DFT results

Task: estimate the PET-OMat-S+D3(BJ) (machine-learned potential) result for Ga₄Al₂P₃As₃ in P3m1 (+0.5% uniaxial deformation along [112̄0]).
Answer: V/N 21.6 Å³ per atom

Q: What does MACE-MPA-0+D3(BJ) (machine-learned potential) give for Li₂TaNbO₆ in C2?
A: The V/N is 12.0 Å³ per atom.

Task: estimate the rVV10 result for Pb4C3Ge in P3m1.
Answer: V/N 22.8 Å³ per atom

Task: estimate the LDA result for Ru₂Ni in P3̄m1.
Answer: V/N 12.3 Å³ per atom

Task: estimate the PBEsol result for Au₃In₂Ag in C2/m.
Answer: V/N 19.0 Å³ per atom

Q: What does PBEsol give for Sr₂TiFeO₆ in P4/mmm?
A: The V/N is 11.3 Å³ per atom.

Q: What does vdW-DF-cx give for body-centered tetragonal ZnO?
A: The V/N is 12.6 Å³ per atom.
In experiments on ZnO (P63mc), the volume is 11.80 Å³/atom (diffraction).

Q: What does PBE give for Ta₂Si in Fm3̄m?
A: The V/N is 18.4 Å³ per atom.